Within PBE+SOC, a sheet of ZrTe2 is found to have a mean density of states in a window of roughly ±0.2 eV centred on EF of 0.343 states/eV per atom.
Within r2SCAN, Ga3P2Sb (space group P2/m) is found to have a formation energy per atom of 0.1 eV/atom.
Cd₃In (space group Immm, No. 71) (+1.6% uniaxial strain along [100], other dimensions held) was studied in PET-MAD-S 1.6 (machine-learned potential), where its ΔE vs. the undeformed cell equals 1.951 meV per atom and its applied uniaxial stress (σ > 0 for tension) equals 1.592 GPa.
Within LDA, PbSnSSe (space group P4/mmm, No. 123) (+2% uniaxial strain along [110]) is found to have a minimum optical phonon frequency ω_min at the Γ point (imaginary modes negative) of -96.38 cm⁻¹.
Within PBE, C14 TiMn₂ (+1% biaxial strain in the (0001) plane) is found to have a lattice parameter along the a axis of 4.776 Å, a cell length c of 7.736 Å, a theoretical density of 6.856 g/cm^3, a mean NN distance of 2.474 Å, a minimum first-shell distance around Ti of 2.760 Å and a maximum distance from Ti to its first-shell neighbors of 2.922 Å. Experiment gives unstrained TiMn2 (C14, P63/mmc) a = 4.825, c = 7.917 Å.
Mg₂ZnCl₆ (space group C2/m, No. 12) (+1% biaxial strain in the (001) plane) was studied in PBE+D3(BJ), where its minimum optical phonon frequency ω_min at the Γ point (imaginary modes negative) equals 84.20 cm⁻¹, its orientationally averaged electronic relative permittivity εr,∞ equals 3.083 and its long-wavelength index of refraction (isotropic average) equals 1.756.
Sr₂SnTiO₆ (space group P4/mmm, No. 123) was studied in PBE, where its formation energy per atom equals -2.6 eV/atom.
YIn₃ (space group Pm3̄m, No. 221) (on the lattice of YTl3) was studied in LDA, where its compression modulus equals 49 GPa.
Within PBEsol, BiBa₂NbO₆ (space group P4/mmm, No. 123) is found to have a formation energy per atom of -2.5 eV/atom.
BaFe₂V₂O₈ (space group P1, No. 1) was studied in PBE+U, where its mean atomic volume equals 14 A^3/atom.
Within PBE, InAsNi₂O₆ (space group R3, No. 146) (remark: doubtful) is found to have a directionally averaged hole effective mass (harmonic mean) of 2.715 m_e.
CoNiGeSi (space group P2₁, No. 4) (+2% uniaxial strain along [010]) was studied in PET-MAD-S 1.6 (machine-learned potential), where its ΔE vs. the undeformed cell equals 2.012 meV per atom and its applied uniaxial stress (σ > 0 for tension) equals 2.742 GPa.
Within PET-OMAD-S (machine-learned potential), TiSi₃C₄ (space group P3m1, No. 156) is found to have a compression modulus of 195 GPa.
MnFeCoNi₅ (space group Pmm2, No. 25) was studied in BLYP, where its magnetic moment per atom equals 1.3 μ_B/atom.
B2 NiAl (space group Pm-3m) (+2% uniaxial strain along [111], other dimensions held) was studied in EAM (force field) (remark: without LO-TO splitting), where its highest Γ-point phonon frequency equals 320 cm⁻¹.
Within GW (G0W0@PBE), rhombohedral BaTiO3 (space group R3m) (-1.6% biaxial strain in the (0001) plane) is found to have a calculated lowest direct bandgap of 4.436 eV. When unstrained BaTiO3 (P4mm) is measured, the smallest direct gap is 3.05 eV (298 K, optical absorption).
Mn₂PtGa (space group Pmmm, No. 47) (+2% uniaxial strain along [010]) was studied in TPSS, where its mean density of states in a window of roughly ±0.4 eV centred on EF equals 0.733 states/eV per atom and its maximum site-projected spin moment equals 3.173 μ_B.
AgCu (space group P4/mmm, No. 123) was studied in MS2, where its mean atomic volume equals 14 A^3/atom.
ScGaO3 (space group R3c) was studied in r²SCAN+D3(BJ)-ATM, where its mean atomic volume equals 11 A^3/atom.
ordered In₀.₅Sc₀.₅N (space group P4/mmm, No. 123) was studied in PBEsol (remark: doubtful), where its static relative permittivity equals 63.
β-ZrNI (-1% biaxial strain in the (0001) plane) was studied in r²SCAN+rVV10, where its electron effective mass equals 0.83 m_e.
Within MACE-MPA-0+D3(BJ) (machine-learned potential), BaTiO₂S (space group Pmm2, No. 25) (-2.4% biaxial strain in the (010) plane, other dimensions held) (remark: without LO-TO splitting) is found to have a highest Γ-point phonon frequency of 698 cm⁻¹.
rock-salt InN (space group Fm-3m) (on the lattice of ScN) was studied in r2SCAN (remark: without LO-TO splitting), where its highest Γ-point phonon frequency equals 385 cm⁻¹. When InN (F-43m) is measured, the highest zone-centre phonon is 457 cm⁻¹ (film, Raman scattering).
beta-HgS (space group F-43m) was studied in HSE06, where its calculated VBM–CBM gap equals 0.3 eV. When HgS (F-43m) is measured, the optical gap is 0.54 eV (film, absorption edge from transmission and reflection).
Within LDA, TiYAl₂O₆ (space group P3̄m1, No. 164) (+6.75% shear strain between [1-100] and [0001]) is found to have a spin polarisation of the electronic states near the Fermi level of 99.79 % and a maximum site-projected spin moment of 0.701 μ_B.
zinc-blende ZnO (+5.4% shear strain between [001] and [110]) was studied in LDA, where its electron effective mass equals 0.12 m_e. When unstrained ZnO (P63mc) is measured, the electron mass is 0.24 mₑ.
Within LDA, Hf₂ZrS₂Se₄ (space group Cm, No. 8) (at 4 GPa) (remark: doubtful: the gap is so narrow that the bands may be crossed or inverted) is found to have a calculated lowest direct bandgap of 0.385 eV.
CaY (space group Pm3̄m, No. 221) (-3% uniaxial strain along [110], other dimensions held) was studied in PBE, where its minimum optical phonon frequency ω_min at the Γ point (imaginary modes negative) equals 170.5 cm⁻¹.
hexagonal La2O3 (space group P-3m1) (+0.75% biaxial strain in the (0001) plane) was studied in HSE06@PBE, where its calculated VBM–CBM gap equals 5.6 eV. Experiment gives unstrained La2O3 (P-3m1) a band gap of 5.5 eV (optical edge).
PbGe2Te3 (space group P-3m1) was studied in PBE, where its elastic constant C13 equals 30.50 GPa, its elastic constant C33 equals 75.67 GPa, its elastic constant C44 equals 49.57 GPa, its VRH Poisson's ratio equals 0.196, its longitudinal sound velocity vl (polycrystalline) equals 3.624 km s⁻¹ and its transverse sound velocity vt of the polycrystalline aggregate equals 2.229 km s⁻¹.
Within PET-OMat-S (machine-learned potential), TiMoN₂ (space group R3̄m, No. 166) is found to have an elastic constant C44 of 160.1 GPa, a VRH Poisson's ratio of 0.362, a longitudinal sound velocity vl (polycrystalline) of 7.794 km s⁻¹, a transverse sound velocity vt of the polycrystalline aggregate of 3.622 km s⁻¹ and a ΘD (elastic) of 566.6 K.
Within HSE06@PBE, MgCd3S2Se2 (space group P3m1) is found to have a calculated VBM–CBM gap of 1.9 eV.